First-principles data

tetragonal strontium titanium oxide (I4/mcm), biaxially strained by -3% in the (001) plane, cell otherwise fixed by MACE-MPA-0+D3(BJ) (machine-learned potential) (remark: without LO-TO splitting) → highest zone-center phonon 895 cm-1 [lab value: unstrained SrTiO3 (cubic perovskite, Pm-3m): highest zone-centre phonon = 546 cm⁻¹ (earlier experimental reports)]
carborundum (P-6m2), biaxially strained by +1.2% in the (0001) plane by rev-vdW-DF2 (remark: without LO-TO splitting) → highest zone-center phonon 953 cm-1 [lab value: unstrained SiC (3-layer polytype, F-43m): highest zone-centre phonon = 795 cm⁻¹ (Raman)]
Mg₂ZnS₃ (P3m1) by MACE-MPA-0 (machine-learned potential) (remark: without LO-TO splitting) → highest zone-center phonon 367 cm-1
tetragonal BaTiO3 (P4mm), +2.4% uniaxial strain along [001] by SevenNet-0+D3(BJ) (machine-learned potential) (remark: without LO-TO splitting) → highest zone-center phonon 587 cm-1 [lab value: unstrained BaTiO3 (tetragonal perovskite, P4mm): highest zone-centre phonon = 520 cm⁻¹ (powder, 300 K, Raman spectroscopy)]
YScN2 (P4/mmm), +5.4% shear strain between [001] and [110] by WC (remark: without LO-TO splitting) → highest zone-center phonon 525 cm-1
silver chromium disulfide (R3m), biaxially strained by +2% in the (0001) plane by PET-OMat-S (machine-learned potential) (remark: without LO-TO splitting) → highest zone-center phonon 358 cm-1
zirconium(IV) selenide (P4₂/nmc) by MACE-MPA-0 (machine-learned potential) (remark: without LO-TO splitting) → highest zone-center phonon 200 cm-1
BaFe₂TiO₆ (R3) by PET-OMat-S (machine-learned potential) (remark: without LO-TO splitting) → highest zone-center phonon 657 cm-1